First-principles data

Experiment gives undoped GeSe (Pnma) a band gap of 1.13 eV (single crystal, room-temperature absorption). Calculations on a tin-for-selenium substitution in orthorhombic germanium(II) selenide (1 out of 16) with HSE12s+SOC yield a calculated widest gap near the Fermi level of 0.287 eV and a calculated gap between filled and empty levels of 0.287 eV.
With HISS, we obtain for a (110)-oriented CuAu2Pd2 surface (C2/m) (film thickness 14.1 Å) a density of states within about 0.2 eV of the Fermi level of 0.221 states/eV per atom.
With HSE06, we obtain for a (11-20)-oriented ZnAg4Mg2Ba surface (R-3m) (film thickness 6.9 Å) (remark: doubtful: it includes the strain energy of another functional's geometry) a surface energy of 0.64 J/m2.
Calculations on a neutral V vacancy (next to 6 O) in MgV3O4F4 (Pm) (24-atom cell) with HSE06 yield a calculated gap between filled and empty levels of 1.348 eV, a net spin moment of the cell of 5 μB and a largest spin moment on one atom of 1.112 μB.